Simulation summary

C$_2$H$_4$FNS (space group P$\bar{1}$)
functional: r²SCAN+D3(BJ)
remark: doubtful
lattice constant a: 5.032 Å
lattice constant c: 7.446 Å

Mg$_4$RhPd$_2$Ag intermetallic (space group R$\bar{3}$m)
functional: r2SCAN meta-GGA
lattice constant a: 4.479 Å
lattice constant c: 21.95 Å
density: 6.802 g/cm³
mean distance to the nearest neighbour: 2.686 Å
shortest distance from Ag to its first shell of neighbours: 2.775 Å
longest distance from Ag to its first shell of neighbours: 3.150 Å

HfZr$_2$Pt$_4$Bi$_4$ intermetallic (space group Fmm2)
functional: r2SCAN meta-GGA
lattice constant a: 9.223 Å
lattice constant b: 9.224 Å
lattice constant c: 12.70 Å
density: 12.15 g/cm³
mean distance to the nearest neighbour: 2.743 Å

TiMnFePt (space group F-43m)
functional: DFT (PBEsol)
lattice constant a: 5.987 Å
density: 10.95 g/cm³
mean distance to the nearest neighbour: 2.592 Å
shortest distance from Pt to its first shell of neighbours: 2.592 Å
longest distance from Pt to its first shell of neighbours: 2.592 Å

dimorphite (As$_4$S$_3$), at 2 GPa
functional: HSE06+D3
lattice constant a: 8.845 Å
lattice constant b: 7.614 Å
lattice constant c: 9.935 Å
density: 3.930 g/cm³
mean distance to the nearest neighbour: 2.212 Å
shortest distance from S to its first shell of neighbours: 2.208 Å
experimental value: As4S3 (Pnma): a = 11.21, b = 9.9, c = 6.58 Å (diffraction, on the paper's own axes); As4S3 (α-dimorphite, Pnma) at ambient pressure: density 3.57 g/cm³ (X-ray density, X-ray diffraction)

TaNiGa (space group P-62m), +1% biaxial strain in the (0001) plane
functional: r2SCAN meta-GGA
lattice constant a: 6.356 Å
lattice constant c: 3.644 Å
density: 12.09 g/cm³
mean distance to the nearest neighbour: 2.479 Å
shortest distance from Ga to its first shell of neighbours: 2.406 Å
longest distance from Ga to its first shell of neighbours: 2.440 Å

rock-salt InSb (space group Fm-3m), at 1 GPa
functional: r2SCAN meta-GGA
lattice constant a: 6.055 Å
density: 7.077 g/cm³
mean distance to the nearest neighbour: 3.028 Å
shortest distance from In to another atom: 3.028 Å
experimental value: InSb (F-43m) at ambient pressure: density 5.789 g/cm³ (single crystal, 293 K)

RuRh4Ni5 (space group P3m1), +2.25% biaxial strain in the (0001) plane
functional: r2SCAN meta-GGA
lattice constant a: 2.694 Å
lattice constant c: 20.27 Å
density: 10.51 g/cm³
mean distance to the nearest neighbour: 2.527 Å
shortest distance from Ru to its first shell of neighbours: 2.511 Å
longest distance from Ru to its first shell of neighbours: 2.694 Å

Cu2Al3 (space group P-3m1), +1.6% uniaxial strain along [1-100]
functional: r2SCAN meta-GGA
lattice constant a: 4.140 Å
lattice constant c: 4.984 Å
density: 4.726 g/cm³
mean distance to the nearest neighbour: 2.456 Å
shortest distance from Al to its first shell of neighbours: 2.444 Å
longest distance from Al to its first shell of neighbours: 3.005 Å
experimental value: unstrained Cu2Al3 (τ3, P-3m1): a = 4.106, c = 5.094 Å

C$_{10}$H$_8$Br$_2$F$_2$N$_2$Pt (space group P$\bar{1}$), at 0.5 GPa
functional: r²SCAN+D3(BJ)
lattice constant a: 6.664 Å
lattice constant b: 7.283 Å
lattice constant c: 7.589 Å
density: 3.114 g/cm³
mean distance to the nearest neighbour: 1.289 Å
mean distance from the Br site to its first shell of neighbours: 2.437 Å

Sc$_2$Co$_3$In intermetallic (space group P6$_3$/mmc)
functional: r2SCAN meta-GGA
lattice constant a: 5.054 Å
lattice constant c: 8.650 Å
density: 6.623 g/cm³
mean distance to the nearest neighbour: 2.608 Å

Sb$_3$Te$_4$ (space group R$\bar{3}$m), at 1.5 GPa
functional: r²SCAN+D3(BJ)
lattice constant a: 4.405 Å
lattice constant c: 38.38 Å
density: 6.765 g/cm³
mean distance to the nearest neighbour: 3.034 Å
shortest distance from Te to its first shell of neighbours: 3.001 Å
longest distance from Te to its first shell of neighbours: 3.169 Å

thallium tin selenide Tl$_4$SnSe$_8$ (space group R3m), [0001] axis strained uniaxially by -0.75%
functional: r2SCAN meta-GGA
lattice constant a: 8.174 Å
lattice constant c: 19.75 Å
density: 6.835 g/cm³
mean distance to the nearest neighbour: 2.706 Å
shortest distance from Se to its first shell of neighbours: 2.665 Å
longest distance from Se to its first shell of neighbours: 2.945 Å

Pb3CdSSe3 (space group P4mm)
functional: r2SCAN meta-GGA
lattice constant a: 4.268 Å
lattice constant c: 12.02 Å
density: 7.605 g/cm³
mean distance to the nearest neighbour: 2.884 Å
shortest distance from Cd to its first shell of neighbours: 2.720 Å
longest distance from Cd to its first shell of neighbours: 3.019 Å

chalcopyrite InCuTe$_2$, biaxially strained by +2% in the (001) plane
functional: HSE06 hybrid DFT
lattice constant a: 6.372 Å
lattice constant c: 12.22 Å
density: 5.804 g/cm³
mean distance to the nearest neighbour: 2.676 Å
shortest distance from Cu to its first shell of neighbours: 2.628 Å
longest distance from Cu to its first shell of neighbours: 2.628 Å
experimental value: unstrained InCuTe2 (I-42d): a = 6.179, c = 12.36 Å; unstrained InCuTe2 (chalcopyrite, I-42d): density 6 g/cm³

potassium chloride KCl$_2$ (space group C2/m)
functional: r²SCAN+D3(BJ)
lattice constant a: 19.72 Å
lattice constant b: 4.310 Å
lattice constant c: 4.404 Å
density: 1.961 g/cm³
mean distance to the nearest neighbour: 2.666 Å
β of the conventional cell: 95.45 °

D019 Fe3Ge (space group P63/mmc), -2.4% biaxial strain in the (0001) plane
functional: DFT (PBEsol)
lattice constant a: 4.936 Å
lattice constant c: 4.211 Å
density: 8.974 g/cm³
mean distance to the nearest neighbour: 2.432 Å
shortest distance from Ge to its first shell of neighbours: 2.468 Å
longest distance from Ge to its first shell of neighbours: 2.558 Å
experimental value: unstrained Fe3Ge (hexagonal D0_19 (ε), P63/mmc): a = 5.19, c = 4.22 Å

SrLaBiZrO6 (space group R3)
functional: HSE06 hybrid DFT
lattice constant a: 6.048 Å
lattice constant c: 15.14 Å
density: 6.467 g/cm³
mean distance to the nearest neighbour: 2.178 Å

Ce3Pt4Ge2Si2 (space group Immm), at 3 GPa
functional: DFT (PBEsol)
lattice constant a: 3.936 Å
lattice constant b: 4.166 Å
lattice constant c: 24.99 Å
density: 11.36 g/cm³
mean distance to the nearest neighbour: 2.582 Å
shortest distance from Ge to its first shell of neighbours: 2.436 Å

LaGaO3 (space group Pm-3m)
functional: r2SCAN meta-GGA
lattice constant a: 3.883 Å
density: 7.281 g/cm³
mean distance to the nearest neighbour: 2.102 Å
experimental value: LaGaO3 (perovskite, Pnma): density 7.208 g/cm³ (from unit-cell volume)

Sb$_4$As$_2$TeS$_3$ (space group Cm), [010] axis strained uniaxially by -0.8%
functional: HSE06+D3
lattice constant a: 11.04 Å
lattice constant b: 3.965 Å
lattice constant c: 12.77 Å
density: 5.564 g/cm³
mean distance to the nearest neighbour: 2.501 Å
shortest distance from Sb to its first shell of neighbours: 2.417 Å

MnAl6 (space group Cmcm), -2.25% uniaxial strain along [001]
functional: r2SCAN meta-GGA
lattice constant a: 7.512 Å
lattice constant b: 6.455 Å
lattice constant c: 8.535 Å
density: 3.480 g/cm³
mean distance to the nearest neighbour: 2.475 Å
shortest distance from Mn to its first shell of neighbours: 2.414 Å
experimental value: MnAl6 (Cmcm): a = 7.552, b = 6.498, c = 8.87 Å (on the paper's own axes); unstrained MnAl6 (Cmcm): density 3.3065 g/cm³ (single crystal, contains slight Zn, Zn0.03Mn0.96Al6, X-ray density)

Zn$_6$SSe$_2$Te$_3$ (space group Pm), biaxially strained by -1.5% in the (001) plane
functional: DFT (PBEsol)
lattice constant a: 6.999 Å
lattice constant b: 4.053 Å
lattice constant c: 10.14 Å
density: 5.571 g/cm³
mean distance to the nearest neighbour: 2.436 Å
shortest distance from Te to its first shell of neighbours: 2.567 Å

Ag$_2$Cu$_7$ intermetallic (space group Immm)
functional: DFT (PBEsol)
lattice constant a: 2.681 Å
lattice constant b: 3.379 Å
lattice constant c: 25.02 Å
density: 9.677 g/cm³
mean distance to the nearest neighbour: 2.530 Å

GaIn$_7$Se$_4$S$_4$ (space group P3m1), biaxially strained by +3% in the (0001) plane
functional: r²SCAN+D3(BJ)
lattice constant a: 4.024 Å
lattice constant c: 32.38 Å
density: 4.818 g/cm³
mean distance to the nearest neighbour: 2.590 Å
shortest distance from Ga to its first shell of neighbours: 2.475 Å
longest distance from Ga to its first shell of neighbours: 2.622 Å

Cs2ReF6 (space group P-3m1), +0.75% biaxial strain in the (0001) plane
functional: r2SCAN meta-GGA
lattice constant a: 6.343 Å
lattice constant c: 4.903 Å
density: 5.501 g/cm³
mean distance to the nearest neighbour: 2.229 Å
shortest distance from F to its first shell of neighbours: 1.977 Å
longest distance from F to its first shell of neighbours: 1.977 Å
experimental value: unstrained Cs2ReF6 (trigonal, P-3m1): a = 6.32, c = 4.99 Å

lead cadmium telluride Pb$_3$Cd$_2$Te$_5$ (space group R$\bar{3}$m)
functional: r2SCAN meta-GGA
lattice constant a: 4.486 Å
lattice constant c: 55.14 Å
density: 7.697 g/cm³
mean distance to the nearest neighbour: 3.157 Å

alpha-tetrathiafulvalene (C6H4S4) (space group P21/c), at 0.5 GPa
functional: r²SCAN+D3(BJ)
lattice constant a: 7.195 Å
lattice constant b: 3.830 Å
lattice constant c: 13.52 Å
density: 1.855 g/cm³
mean distance to the nearest neighbour: 1.306 Å
shortest distance from C to its first shell of neighbours: 1.079 Å
experimental value: C6H4S4 (P21/c): a = 7.352, b = 4.018, c = 13.901 Å (single crystal, 290 K, single-crystal X-ray diffraction, on the paper's own axes)

Cr2Pd3Pt3 (space group Fmmm), spins ferromagnetic
functional: DFT (PBEsol)
lattice constant a: 7.685 Å
lattice constant b: 7.691 Å
lattice constant c: 7.695 Å
density: 14.73 g/cm³
mean distance to the nearest neighbour: 2.718 Å

PbPd$_6$Bi intermetallic (space group Cmmm), P4/mmm ordering
functional: r2SCAN meta-GGA
lattice constant a: 5.782 Å
lattice constant b: 5.783 Å
lattice constant c: 8.156 Å
density: 12.84 g/cm³
mean distance to the nearest neighbour: 2.882 Å

Rh4NiCu5 (space group P3m1), +0.5% biaxial strain in the (0001) plane
functional: DFT (PBEsol)
lattice constant a: 2.620 Å
lattice constant c: 20.93 Å
density: 10.52 g/cm³
mean distance to the nearest neighbour: 2.553 Å
shortest distance from Rh to its first shell of neighbours: 2.534 Å
longest distance from Rh to its first shell of neighbours: 2.652 Å

AuPbBi intermetallic (space group P3m1), biaxially strained by +2% in the (0001) plane
functional: r2SCAN meta-GGA
lattice constant a: 4.571 Å
lattice constant c: 4.973 Å
density: 11.31 g/cm³
mean distance to the nearest neighbour: 2.878 Å
shortest distance from Au to its first shell of neighbours: 2.836 Å
longest distance from Au to its first shell of neighbours: 2.960 Å